First-principles data

[DFT-r2SCAN] TiIrAuCu [Pmmm], on the lattice of TiIrRhCu: bulk resistivity at room temperature = 22 μΩ·cm
[r2SCAN-L] Cr3N [P-6m2], fixed Co3N cell: theoretical energy gap = 0.0 eV
[DFT-r2SCAN] InTi2C MAX phase, ε_biax = +2.4% in the (10-10) plane: lattice constant c = 14.48 Å, calculated density = 5.925 g/cm3, ⟨d_NN⟩ = 2.356 Å, shortest In–neighbor distance in the first coordination shell = 3.087 Å, longest In bond length in the first coordination shell = 3.207 Å, relative change in the (10-10) interplanar spacing = -0.919 %; vs experiment: unstrained InTi2C (211 MAX phase, hexagonal, P63/mmc): a = 3.133, c = 14.1 Å (powder, 300 K, synchrotron XRD); unstrained InTi2C (P63/mmc): density = 6.2 g/cm³ (theoretical density from lattice parameters)
[DFT-r2SCAN] TiSnGe2O8 [Imm2], on the lattice of HfSnGe2O8: ⟨d_NN⟩ = 1.930 Å, Ti-site bond length averaged over the 6 nearest neighbours = 1.994 Å
[r2SCAN+D4] pyroxene-type GaBiO3, ε_biax = +1.5% in the (010) plane: theoretical energy gap = 2.3 eV
[mBEEF] rutile-type iridium oxide, ε_biax = -2.4% in the (110) plane: electronic DOS in a window of about ±0.2 eV centered on the Fermi energy = 0.460 states/eV per atom
[SG4] α-Sn [Fd-3m]: electronic DOS in a window of about ±0.4 eV centered on the Fermi energy = 0.085 states/eV per atom
[DFT-r2SCAN] BaCuAs [P-6m2]: enthalpy of formation = -0.9 eV/atom
[optB88-vdW] AlPt2Sr [R-3m] (remark: without LO-TO splitting): highest-frequency Γ mode without LO–TO splitting = 305 cm⁻¹
[DFT-r2SCAN] AlGa2In2As5 [I-4m2]: elastic tensor component C13 = 49.42 GPa, elastic tensor component C33 = 101.3 GPa, elastic tensor component C44 = 48.51 GPa, ν_VRH = 0.260, H_V (empirical estimate) = 5.752 GPa, v_L (polycrystal) = 4.785 km s⁻¹
[DFT-HSE06] K6OTe2 [Fm-3m]: theoretical energy gap = 2.1 eV
[DFT-r2SCAN] InGa3P2Bi2 [Amm2]: electronic DOS in a window of about ±0.4 eV centered on the Fermi energy = 0.080 states/eV per atom
[r2SCAN+rVV10] Ni2CoPt6Mg3 [C2/m]: electronic DOS in a window of about ±0.4 eV centered on the Fermi energy = 0.558 states/eV per atom, spin polarization near E_F = -40.73 %, maximum local spin moment = 2.281 μB, ΔE_mix vs. Cmmm MgPt2Ni and Cmmm MgPt2Co = -7.480 meV atom⁻¹
[HSE06+D3(BJ)] Zr2S3Te [P3m1]: bulk modulus K = 42 GPa
[optPBE-vdW] CuAsSe [P-3m1]: theoretical energy gap = 0.0 eV
[DFT-PBEsol] SnMgTe [F-43m]: wavenumber of the lowest-lying optical phonon at the Brillouin zone centre (negative if imaginary) = -60.38 cm⁻¹
[DFT-r2SCAN] Ba3GeO5 [P-43m]: enthalpy of formation = -2.7 eV/atom
[DFT-r2SCAN] ZnAg2SiS2Se2 [Fmm2]: wavenumber of the lowest-lying optical phonon at the Brillouin zone centre (negative if imaginary) = 40.11 cm⁻¹
[BEEF-vdW] BiFeO3 [R-3c]: theoretical energy gap = 0.0 eV
[TM] Au4Nb [I4/m]: electronic DOS in a window of about ±0.2 eV centered on the Fermi energy = 0.939 states/eV per atom
[DFT-HSE06] Zn2AgK3Se4 [Cm]: effective mass of electrons = 0.23 mₑ
[evGW0@r2SCAN] ZrMgSe2 [P63/mmc]: theoretical energy gap = 0.7 eV
[CHGNet 0.3.0 (machine-learned potential)] SnCuLaS3 [P21/m], ε_biax = +1% in the (001) plane: energy relative to the unstrained structure = 0.423 meV atom⁻¹, ⟨σ_∥⟩ (tension positive) = 0.264 GPa
[DFT-PBEsol] Al4Pd2Zn [Cmmm]: Debye temperature (elastic) = 380.9 K